In3Ga3N3PAs2 in P1 / DFT (r2SCAN) / a-axis lattice constant 6.245 Å / b 6.427 Å / unit cell dimension c 6.428 Å / mass density 5.769 g/cm³ / mean nearest-neighbour (NN) spacing 2.170 Å / minimum first-shell distance around N 1.951 Å
LaNiAs2 in P4/nmm, no. 129, +2% equibiaxial strain in (001) / DFT (r2SCAN) / mean atomic volume 20.7 Å³ per atom
MgPdO3 in P6_3/mmc, no. 194 / DFT (r2SCAN) / harmonic average of the effective mass of holes over crystal directions 2.142 mₑ
HfZr3Pb2As2 in P-3m1, no. 164, 17% unlike-species pairs, P-3m1 ordering / DFT (PBEsol) / calculated VBM–CBM gap 0.00 eV
Co2NiPd in P4/nmm, no. 129 / DFT (PBEsol) / mass density 10.19 g/cm³ / mean nearest-neighbour (NN) spacing 2.461 Å / a-axis lattice constant 2.560 Å / unit cell dimension c 14.07 Å / mean Ni-site bond distance (CN = 12) 2.493 Å
KTlInF7 in Immm, no. 71, 100% unlike-species pairs, Imm2 ordering / DFT (PBEsol) / mean atomic volume 15.7 Å³ per atom
OsP4 in C222_1, no. 20 / HSE12 / calculated VBM–CBM gap 1.68 eV [observed: OsP4 (r, CdP4 type, P21/c): band gap 0.4 eV (powder, 300 to 500 K, thermal gap, twice the resistivity activation energy, resistivity vs temperature)]
ScZrTaO6 in P4_2nm, no. 102 / hybrid DFT (HSE06) / calculated minimum vertical band gap 4.694 eV
ZrVNi2Si4 in P4mm / DFT (PBEsol) / formation energy -0.63 eV per atom
Ga2AlAs3 in I-4m2, no. 119 / DFT-LDA / mean atomic volume 22.2 Å³ per atom
In3Ga4Sb6As in Cm / hybrid DFT (HSE06) / calculated minimum vertical band gap 0.237 eV
VNi3Se4 in P-43m / PBEsol+DMFT / largest screened d-shell local moment in the paramagnetic phase 0.271 μ_B / highest instantaneous on-site magnetic moment of the d electrons 1.832 μ_B / mass enhancement m*/m 1.651
ordered HgSe0.75Te0.25 in R3m, no. 160 / PET-MAD-S 1.6 (machine-learned potential) (remark: without LO-TO splitting) / highest-frequency Γ mode without LO–TO splitting 173 cm-1
VTiPtSe6 in P3m1, on the lattice of VSnPtSe6 / rev-vdW-DF2 / mean nearest-neighbour (NN) spacing 2.565 Å / mean Ti-site bond distance (CN = 6) 2.604 Å
K4Ta3NbO12 in Im-3m, no. 229, under biaxial strain of +2% in the (111) plane, other dimensions fixed / MACE-MPA-0 (machine-learned potential) / total energy per atom referenced to zero strain 12.68 meV per atom / mean in-plane stress (negative in compression) 7.430 GPa
Mn2GeCl6 in C2/m, no. 12, ↑↓↑↓ spin order / rVV10 / largest single-site spin moment (m_max) 4.348 μ_B / energy relative to the solution from a ferromagnetic initial guess -8.296 meV per Mn atom
Lu3C2 in P-3m1, no. 164, in the unit cell of Sc3C2 / hybrid DFT (HSE06) / K0 113 GPa
Ta2ReS2Se4 in P3m1 / MS0 (remark: doubtful: it includes the strain energy of another functional's geometry) / formation energy -0.54 eV per atom
ordered SnSe0.5Te0.5, 2D form, under an in-plane biaxial strain of -2.4% / DFT (PBEsol) / IP 3.79 eV
FePdAs in P4/nmm / DFT (PBEsol) / mean atomic volume 13.6 Å³ per atom
ordered MgS0.25Se0.75 in Amm2, no. 38, under biaxial strain of +3.6% in the (001) plane, other dimensions fixed / hybrid DFT (HSE06) / effective mass of electrons 0.22 mₑ
LuAgS2 in I4_1md, no. 109, external pressure of 3 GPa / BLYP+D3 (remark: doubtful: the result may have an error that comes from the set-up or the analysis) / effective mass of electrons 0.38 mₑ
HfPtSe4 in P1, Cm order with 33% unlike pairs / r2SCAN+D3(BJ) / energy relative to the C2/m ordering 0.001 meV per atom
Ti2Ag in I4/mmm, no. 139 / DFT (r2SCAN) / formation energy -0.06 eV per atom [observed: formation enthalpy -6.901 kJ/mol (powder, direct synthesis calorimetry)]